First-principles data

compound & symmetry & case & functional & cell volume per atom [A^3/atom] & expt. \\
\hline
TaW$_4$N$_5$ & Amm2 & - & r2SCAN & 10.3 & - \\
Pt3Al & Pm-3m & -2.4% biaxial strain in the (001) plane & MEAM (force field) & 14.2 & - \\
chromium diselenide & Pa-3 & - & HSE06 & 19.1 & - \\
ordered Sc$_{0.75}$Al$_{0.25}$N & I4/mmm & under an applied pressure of 10 GPa & PET-OMat-S (machine-learned potential) & 10.4 & - \\
Cs$_2$SnCl$_4$Br$_2$ & C2/m & - & LDA & 29.4 & - \\
In$_3$Al$_2$P$_4$Bi & R3m & - & PET-MAD-S 1.6 (machine-learned potential) & 25.8 & - \\
MgAu3 & I4/mmm & - & rMS-RPBEl & 17.1 & MgAu3 (Cmcm): volume = 16.92 Å³/atom (diffraction) \\
LiRh$_2$Ge & Fm-3m & - & PET-OMat-S (machine-learned potential) & 12.9 & - \\
TiSn & I4/mmm & - & LDA & 20.5 & - \\
Y$_2$LuCrO & P4/mmm & under an applied pressure of 15 GPa & MACE-MPA-0 (machine-learned potential) & 18.9 & - \\
SnGe$_5$ & Cm & - & GFN1-xTB (tight binding) & 25.6 & - \\
dibismuth triselenide & P2$_1$/m & (100) in-plane biaxial strain of -1.5% & r²SCAN+SOC & 31.5 & unstrained Bi2Se3 (R-3m): volume = 28.38 Å³/atom (diffraction) \\
MgZn$_2$S$_2$Se & P3m1 & (0001) in-plane biaxial strain of +0.5% & PET-OMat-S (machine-learned potential) & 22.5 & - \\
CuSiNS & P63mc & - & BEEF-vdW & 20.9 & - \\
calcium hexafluoroplumbate(IV) & Fm-3m & under an applied pressure of 6 GPa & BLYP & 19.3 & - \\
BaGa$_2$Sb & P4mm & - & r2SCAN & 29.9 & - \\